We ran PET-OMat-S (machine-learned potential) on Ag2Pd5Sb in I4/mmm and found that its mean atomic volume is 17 Å³/atom.
We ran r²SCAN on NbZr5C2As2 in Amm2 (remark: doubtful) and found that its density of states N(E) averaged over approximately E_F ± 0.2 eV is 0.351 states/eV per atom.
When Pb2SnZn2Se5 in I4mm is calculated with HSE (remark: doubtful: it includes the strain energy of another functional's geometry), the E_form is -0.5 eV atom⁻¹.
When Pb5S2SeTe2 in R-3m is calculated with PET-MAD-S 1.6 (machine-learned potential) (remark: without LO-TO splitting), the highest phonon wavenumber at q = 0 (without LO–TO splitting) is 217 cm-1.
When IrLaAs in I4_1md is calculated with BLYP (remark: doubtful: the average over energy may be far from the value at the Fermi level itself, and can even change the other way), the density of states N(E) averaged over approximately E_F ± 0.2 eV is 0.576 states/eV per atom.
We ran GGA-PBEsol on Ir2HgGa in Pm-3m (remark: doubtful) and found that its reflectance at 589 nm is 50.31 %, its real part of the complex refractive index at 589 nm is 2.889, its k (589 nm) is 2.852 and its k (193 nm) is 2.197.
When Cr2FeGaN in P4/mmm is calculated with MACE-MPA-0 (machine-learned potential), the E_form is -0.2 eV atom⁻¹.
We ran r²SCAN on CuC2N3 in Pnma and found that its unit cell dimension a is 15.33 angstrom, its unit cell dimension b is 3.488 angstrom, its lattice parameter c is 6.099 angstrom, its density ρ is 2.640 g/cm3, its mean distance to the closest neighbouring atom is 1.296 angstrom and its smallest first-neighbour distance of carbon is 1.172 angstrom.
We ran AM05 on bcc germanium and found that its density of states N(E) averaged over approximately E_F ± 0.2 eV is 0.494 states/eV per atom and its average electron speed at the Fermi level is 15.78 10⁵ m/s.
When Al3CoNi2 in P4/mmm is calculated with GGA-PBEsol, the mean atomic volume is 12 Å³/atom.
When TcRb2CsO4 in I-4 is calculated with GGA-PBEsol (remark: doubtful: two programs disagree under PBEsol), the E_form is -1.6 eV atom⁻¹.
We ran GGA-PBEsol on β-manganese dioxide (+1.5% biaxial strain in (001), no Poisson relaxation) and found that its density of states N(E) averaged over approximately E_F ± 0.2 eV is 0.246 states/eV per atom, its largest atomic spin magnetic moment is 2.169 μ_B, its strain energy per atom is 6.803 meV/atom and its ⟨σ_∥⟩ (tension positive) is 7.777 GPa. As measured, unstrained MnO2 (rutile, P42/mnm) has an ordered moment of 2.34 μB (for Mn, neutron scattering).
We ran HSE on Ru2Al3 in I4/mmm (at 2.5 GPa) and found that its density of states N(E) averaged over approximately E_F ± 0.2 eV is 0.184 states/eV per atom.
When AlCr in Fd-3m is calculated with r2SCAN+SOC, the largest atomic spin magnetic moment is 2.970 μ_B and the maximum on-site orbital magnetic moment (absolute value) is 0.010 μ_B.
When WTi2P2 in P4/mbm is calculated with GGA-PBEsol, the E_form is -1.0 eV atom⁻¹.
When Ni5Co6Ir in Cmmm (ε = +4.5% along [001], all other strain components zero) is calculated with HISS, the calculated E_g is 0.0 eV.
We ran DD-r2SCANH on GaCsSe2 in C2/c and found that its calculated E_g is 4.4 eV.
When Ag8ScZr in C2/m is calculated with DFT-LDA (remark: doubtful: it includes the strain energy of another functional's geometry), the E_form is -0.1 eV atom⁻¹.
We ran DFT-LDA on CSe2 in P42/mnm (at 3 GPa) and found that its effective mass of electrons is 0.53 m0.
When LaAuSe2 in Pnnm is calculated with GGA-PBEsol, the E_form is -1.2 eV atom⁻¹.
When ZnMnF4 in C2/c is calculated with PET-OMat-S (machine-learned potential), the lowest q = 0 optical phonon frequency ν_opt (minus sign if imaginary) is -46.81 cm-1.
When Li3Nb4 in P6/mmm is calculated with DFT-LDA, the E_form is 0.4 eV atom⁻¹.
When perovskite-type Mn4C in Pm-3m is calculated with GGA-PBEsol (remark: doubtful), the stiffness matrix element C44 is 130.1 GPa, the largest atomic spin magnetic moment is 3.113 μ_B, the E_MAE (easy axis > 0) is 0.000 meV/atom, the K_MCA (> 0 for an easy axis) is 0.000 MJ/m³, the atomic orbital magnetic moment (most magnetic element) is 0.019 μ_B and the Poisson's ratio (Voigt–Reuss–Hill average) is 0.208.
When Ni9Fe2Co in P4/mmm is calculated with r²SCAN, the net spin moment is 1.2 Bohr magnetons per atom.
We ran DFT-LDA on GaAl2InAs2Sb2 in Cm (remark: doubtful: it includes the strain energy of another functional's geometry) and found that its E_form is -0.2 eV atom⁻¹.
When CH4N2Se in P2_12_12 (P = 1 GPa) is calculated with DFT-LDA, the effective mass of electrons is 1.20 m0.
We ran HSE on LuMg5 in P4/mmm (remark: doubtful: it includes the strain energy of another functional's geometry) and found that its E_form is 0.0 eV atom⁻¹.
We ran GGA-PBEsol on Al5Co in P4/mmm and found that its calculated E_g is 0.0 eV.
When PbCuY in P6_3/mmc is calculated with r2SCAN+rVV10, the calculated E_g is 0.0 eV.
We ran vdW-DF-C09 on Sn5Ge10Pb in P3m1 and found that its density of states N(E) averaged over approximately E_F ± 0.4 eV is 0.121 states/eV per atom.
We ran MACE-MPA-0 (machine-learned potential) on Ir7Ge3Si in P-6m2 (remark: without LO-TO splitting) and found that its highest phonon wavenumber at q = 0 (without LO–TO splitting) is 302 cm-1.
When In7Pd3 in Im-3m (uniaxially strained by -1.2% along [001]) is calculated with r²SCAN, the density ρ is 8.701 g/cm3, the mean distance to the closest neighbouring atom is 2.783 angstrom, the smallest first-neighbour distance of palladium is 2.762 angstrom, the longest Pd–X distance (X = first-shell neighbor) is 2.903 angstrom and the average lateral strain is 0.357 %.